Calculated properties

rev-vdW-DF2 predicts that ordered Sn0.75Ge0.25Te2 (P2/m, No. 10) has an energy of formation of -0.1 eV per atom.
PBE predicts that TiTaO4 (P-4m2, No. 115) (remark: doubtful) has an energy of formation of -2.7 eV per atom.
MACE-MPA-0 (machine-learned potential) predicts that a two-dimensional structure of SnGeRhVS6 has an energy of formation of -0.5 eV per atom.
LDA predicts that Pt4ZrSe10 (P-3m1, No. 164) (remark: doubtful: it includes the strain energy of another functional's geometry) has an energy of formation of -0.6 eV per atom.
PBEsol predicts that In5ScN6 (Cm, No. 8) has an energy of formation of -0.3 eV per atom.
PBEsol predicts that Sc2NbO5 (Cmc2_1, No. 36) has an energy of formation of -3.2 eV per atom.
LDA gives AgIn2Sn (Cmmm, No. 65) an energy of formation of 0.1 eV per atom.
PET-OMat-S (machine-learned potential) gives MgCd2SeTe2 (P3m1, No. 156) an energy of formation of -0.7 eV per atom.
PBE+D3 predicts that InGa2AlS6 (Cm, No. 8) has an energy of formation of -0.8 eV per atom.
In the lab, WO2 (P21/c) shows a formation enthalpy of -589.9 kJ/mol, or -2.038 eV/atom. PBE predicts that rutile-type WO2 (remark: doubtful: it includes the strain energy of another functional's geometry) has an energy of formation of -1.9 eV per atom.
MACE-MPA-0 (machine-learned potential) gives TiTaNb5N7 (Cm) an energy of formation of -1.1 eV per atom.
PBE+D3(BJ) gives SbAlSe2Te (R3m, No. 160) an energy of formation of -0.4 eV per atom.
PET-OMat-S (machine-learned potential) gives Nb3MoSe6Te2 (Pm, No. 6) (remark: doubtful: it includes the strain energy of another functional's geometry) an energy of formation of -0.7 eV per atom.
PBE predicts that NbCu (P4/mmm, No. 123) has an energy of formation of 0.1 eV per atom.
PBEsol predicts that Fe3Co6InAl2 (Immm, No. 71) has an energy of formation of -0.2 eV per atom.
PBEsol gives Mn2BiBr (R3m, No. 160) (remark: doubtful: it includes the strain energy of another functional's geometry) an energy of formation of 0.1 eV per atom.
PET-MAD-S 1.6 (machine-learned potential) predicts that ZrTa3C4 (R-3m) has an energy of formation of -0.8 eV per atom.
PBEsol predicts that TaVS5 (P2_1/m, No. 11) has an energy of formation of -0.6 eV per atom.
r2SCAN gives SrCaZr2O6 (P4/mmm, No. 123) (remark: doubtful) an energy of formation of -3.5 eV per atom.
PBE gives WNbO4 (Cmmm, No. 65) an energy of formation of -2.2 eV per atom.
MACE-MPA-0 (machine-learned potential) predicts that CdZn2OTe2 (Cm, No. 8) has an energy of formation of -0.7 eV per atom.
PET-OMAD-S (machine-learned potential) gives SnGeSSe (R3m) an energy of formation of -0.3 eV per atom.
SevenNet-l3i5+D3(BJ) (machine-learned potential) predicts that Ge5HfN8 (R-3m, No. 166) has an energy of formation of -0.3 eV per atom.
PBEsol gives LiTa2O5 (Pnma, No. 62) an energy of formation of -2.6 eV per atom.